Calculated properties

When bcc vanadium metal (body-centred cubic before optimization) is calculated with r2SCAN meta-GGA, the lattice constant a is 2.987 Å, the density is 6.351 g/cm³, the mean distance to the nearest neighbour is 2.586 Å and the shortest distance from V to another atom is 2.586 Å. Measurements on it find a = 3.03 Å (bcc) and a density of 6.1 g/cm³ (293 K). When InNi₄Sc (Cmmm) is calculated with optB86b-vdW, the density of states within about 0.2 eV of the Fermi level is 0.775 states/eV per atom. When vacancy-ordered double perovskite rubidium hexachlorostannate(IV) (Fm-3m) (+2% [001] uniaxial strain, lateral dimensions fixed) is calculated with r²SCAN+D3(BJ), the calculated band gap is 3.0 eV. Experimentally, unstrained Rb2SnCl6 (Fm-3m) has an optical gap of 4.42 eV (powder, diffuse reflectance). When La2AsO2 (I4/mmm) is calculated with SevenNet-l3i5 (machine-learned potential), the volume is 21 Å³ per atom. We ran BEEF-vdW on Al₂In₃AsSb₄ (R3m) (-1.5% (0001) biaxial strain, out-of-plane dimension fixed) and found that its energy relative to the unstrained cell is 4.873 meV/atom and its mean in-plane stress, positive in tension is -1.628 GPa. When SnAlPt (F-43m) is calculated with r2SCAN meta-GGA, the lattice constant a is 6.166 Å, the density is 9.656 g/cm³ and the mean distance to the nearest neighbour is 2.670 Å. We ran r2SCAN meta-GGA on Zn₂LuSrSi₂ (P-3m1) and found that its density of states within about 0.2 eV of the Fermi level is 0.427 states/eV per atom, its Drude plasma energy (mean over directions) is 3.225 eV, its Drude plasma energy (in the basal plane) is 3.836 eV, its Drude plasma energy (along c) is 1.333 eV, its resistivity times mean free path, ρλ (mean over directions) is 22.57 10⁻¹⁶ Ω m² and its resistivity times mean free path, ρλ (in the basal plane) is 16.61 10⁻¹⁶ Ω m². When AlScN₂ (I4₁/amd) (at 4 gigapascals) is calculated with RS-DDH, the calculated smallest direct gap is 2.033 eV. We ran PET-OMat-S (machine-learned potential) on Al₄Zr₅La (P4/mmm) and found that its volume is 21 Å³ per atom. When Pb2SnBr6 (R-3m) (at 2 GPa) is calculated with rVV10, the lowest optical phonon at the zone centre (negative if imaginary) is 24.92 cm⁻¹. When SrTiV2O8 (P-3m1) (on the lattice of SrHfV2O8) is calculated with HSE06 hybrid DFT, the mean distance to the nearest neighbour is 1.801 Å and the mean distance from the Ti site to its 6 nearest neighbours is 1.960 Å. When La3Sb2Se (P-3m1) is calculated with r2SCAN meta-GGA, the resistivity times mean free path, ρλ (along c) is 39.57 10⁻¹⁶ Ω m². We ran r2SCAN meta-GGA on FeMn (Cmmm) (remark: doubtful: it relaxed to a cell whose proportions differ from the given one's by over 8%) and found that its volume is 13 Å³ per atom. When PbAuSb (F-43m) is calculated with AM05 (remark: doubtful), the density of states within about 0.4 eV of the Fermi level is 0.314 states/eV per atom. We ran HSE06 hybrid DFT on GaSc₂N₃ (I4/mmm) and found that its lattice constant a is 3.140 Å, its lattice constant c is 13.16 Å, its density is 5.163 g/cm³, its mean distance to the nearest neighbour is 2.142 Å, its shortest distance from Sc to its first shell of neighbours is 2.140 Å and its longest distance from Sc to its first shell of neighbours is 2.295 Å. We ran PET-OMat-S (machine-learned potential) on Ga₃InN₂As₂ (R3m) and found that its formation energy is 0.0 eV per atom.